Simulation summary

r2SCAN+U gives rhombohedral CuO12Ru3 (R3c) a formation enthalpy of -0.78 eV atom⁻¹. r2SCAN predicts that orthorhombic La2Rh (Pnnm) has a V/N of 33.0 Å3/atom. G0W0 with spin-orbit coupling gives BeZnSn2As4 (I-4) a calculated band gap E_g of 1.12 eV. r2SCANh gives monoclinic Ga2Ge2O7 (P21/c) a formation enthalpy of -1.90 eV atom⁻¹. r2SCAN gives monoclinic HoTi31C31H (Cm) (remark: 4f moments left out) a net spin moment of 0.00 Bohr magnetons per atom. r2SCAN predicts that monoclinic HgTa5 (C2/m) has a formation enthalpy of 0.07 eV atom⁻¹. r2SCAN gives hexagonal AsCNbZr (P-6m2) a V/N of 15.3 Å3/atom. r2SCAN predicts that orthorhombic F2Hf2O6W (Cmm2) has a shear modulus of elasticity of 78 GPa and a Young's modulus E of 201 GPa. r2SCAN gives orthorhombic Ag5AuBiCs12Se4Ta5Te20 (F222) a V/N of 41.4 Å3/atom. In experiments on AlGeNa (P4/nmm), the volume is 21.46 Å³/atom (diffraction). r2SCAN gives tetragonal AlGeNa (P4/nmm) a V/N of 21.1 Å3/atom. r2SCAN+rVV10 predicts that Ba3PtSe (P3m1) (remark: the magnetic order is undecided) has a net spin moment of 0.04 Bohr magnetons per atom. r2SCAN+rVV10 predicts that a neutral Te vacancy in MgInAsTe (Pca21) (Te-rich) has a formation energy of 3.38 eV.